Computed values

Within PET-MAD-S 1.6+D3(BJ) (machine-learned potential), FrBe₂BO₃F₂ (space group R32, no. 155) ((0001) in-plane biaxial strain of -2%) is found to have a volume of 13.8 Å³ per atom.
Cd₄S₃Se (space group I4/mmm, no. 139) (uniaxially strained by +1% along [100]) was studied in HSE06, where its volume equals 21.1 Å³ per atom.
Within EAM (force field), L12 Cu₃Al (space group Pm3̄m, no. 221) is found to have a volume of 12.0 Å³ per atom.
Y₂TeSeF₂ (space group C2/m, no. 12) ((010) in-plane biaxial strain of -0.5%) was studied in LDA, where its volume equals 21.2 Å³ per atom.
Within PBEsol, In₃AlPAs₃ (space group P3m1, no. 156) is found to have a volume of 26.1 Å³ per atom.
Within r²SCAN, LaTiPt₂Ga intermetallic (space group I4̄m2, no. 119) is found to have a volume of 20.0 Å³ per atom.
Within SevenNet-l3i5+D3(BJ) (machine-learned potential), LuScCF₂ (space group C2/m, no. 12) is found to have a volume of 13.6 Å³ per atom.
HgZnSe2 (space group Cm) was studied in PET-MAD-S 1.6 (machine-learned potential), where its volume equals 26.0 Å³ per atom.
Within SevenNet-l3i5 (machine-learned potential), L12 FePt₃ (remark: not the ground state) is found to have a volume of 14.8 Å³ per atom. When it is measured, the volume is 14.42 Å³/atom (diffraction).
Within HSE06, LiFe₂IO₆ (space group R3, no. 146) is found to have a volume of 11.5 Å³ per atom.
Within r²SCAN, ScTaAg intermetallic (space group P4/nmm, no. 129) is found to have a volume of 19.3 Å³ per atom.
Within PBEsol, Cd2ZnO3 (space group Cc) (at 5 GPa) is found to have a volume of 13.9 Å³ per atom.
Within r2SCAN+SOC, SrIrCuZn intermetallic (space group R3m, no. 160) (uniaxially strained by -0.5% along [11̄00]) is found to have a volume of 21.2 Å³ per atom.
Within vdW-DF2, LaRh₂Pt₃ intermetallic (space group Cmmm, no. 65) is found to have a volume of 20.3 Å³ per atom.
Within LDA, Ge₅Si₇ (space group P3m1, no. 156) is found to have a volume of 20.4 Å³ per atom.
Within PET-OMAD-S (machine-learned potential), Mg₄IrRhSn₂ intermetallic (space group P6̄m2, no. 187) is found to have a volume of 18.8 Å³ per atom.